Computed values

r²SCAN+U gives Ni(VO)2(PO4)2 (space group P21/c) a largest site-resolved magnetic moment of 1.70 Bohr magnetons, a volume magnetization μ0M of 0.00 T and an energy advantage of parallel spin alignment over the best alternative arrangement of -1 meV per magnetic atom.
r²SCAN+U predicts that MnNbO6Sb (space group P4_2nm) has a theoretical Eg of 1.64 eV.
PBE predicts that intermetallic ScPt3 (space group P6_3/mmc) has an average volume per atom of 16.1 Å³ per atom. In the lab, ScPt3 (Pm-3m) shows a volume of 15.50 Å³/atom (diffraction).
PBEsol predicts that palladium rhodium oxide (PdRhO4) (space group P2/m) has an E_form of -0.66 eV per atom.
PBE gives lanthanum iridium sulfide (LaIrS3) (space group Pnma) an average volume per atom of 19.8 Å³ per atom.
r²SCAN+U+V (U and V by linear response) predicts that samarium terbium manganese oxide (SmTbMn2O6) (space group Pmn2_1) (element: Mn) (remark: 4f moments left out) has a largest atomic magnetic moment from r²SCAN+U+V of 3.49 Bohr magnetons.
r2SCAN predicts that manganese nitride (MnN) (space group Cccm) has an E_form of -0.40 eV per atom.
r2SCAN gives potassium barium tungsten oxide (K2BaWO5) (space group Imm2) a modulus of rigidity of 31.1 GPa and a tensile modulus of 80 GPa.
HSE06 predicts that AgBrHgO (space group P2_1/c) has a theoretical Eg of 1.78 eV.
r²SCAN+rVV10 gives Br3CsSi (space group Pmn2_1) an E_form of -1.12 eV per atom.
vdW-DF-cx gives ScRhO3 (space group R3c) a density of 5.91 g cm⁻³ and a formation energy with respect to competing phases of 34 meV atom⁻¹.
PBE gives beta-NOTa (space group P2_1/c) a density of 10.75 g cm⁻³, a formation energy with respect to competing phases of -18 meV atom⁻¹ and a cohesive energy of 7.42 eV per atom.
r²SCAN+U gives chromium oxide (Cr3O4) (space group P-1) a largest site-resolved magnetic moment of 2.99 Bohr magnetons, a volume magnetization μ0M of 0.00 T and an energy advantage of parallel spin alignment over the best alternative arrangement of -76 meV per magnetic atom.
PBE predicts that intermetallic LaCo2Zn2 (space group I4/mmm) has an average volume per atom of 17.3 Å³ per atom.
r2SCAN predicts that BiCd2KLiSb (space group Amm2) has a theoretical direct band gap of 0.11 eV.
r2SCAN predicts that europium nickel arsenide (EuNiAs) (space group P6_3/mmc) has a total magnetic moment per atom of 2.19 μB per atom.
r2SCAN predicts that CNV3 (space group C2/m) has a total magnetic moment per atom of 0.00 μB per atom.
r2SCAN predicts that intermetallic YFe6Al6 (space group Immm) has an average volume per atom of 14.2 Å³ per atom.
r2SCAN predicts that intermetallic HfNi2Zn (space group Fm-3m) has an incompressibility of 170 GPa.
HSE06+D3 gives silver bismuth iodide (AgBiI4) (space group P2/m) a theoretical Eg of 2.09 eV. Measurements on AgBiI4 (rudorffite, hexagonal setting, R-3m) find a band gap of 1.72 eV (powder, UV-vis diffuse reflectance).
r2SCAN gives FFe3O4 (space group Cc) a largest site-resolved magnetic moment of 3.81 Bohr magnetons, a volume magnetization μ0M of 0.00 T and an energy advantage of parallel spin alignment over the best alternative arrangement of -278 meV per magnetic atom.
r2SCAN gives niobium aluminum nitride (Nb3Al2N) (space group P4_132) a total magnetic moment per atom of 0.00 μB per atom.
r2SCAN gives titanium platinum zinc nitride (Ti6PtZnN2) (space group Fm-3m) an average volume per atom of 13.6 Å³ per atom.
r²SCAN+rVV10 predicts that barium europium bismuth oxide (Ba2EuBiO6) (space group Fm-3m) has a largest site-resolved magnetic moment of 5.88 Bohr magnetons, a volume magnetization μ0M of 0.43 T and an energy advantage of parallel spin alignment over the best alternative arrangement of 3 meV per magnetic atom.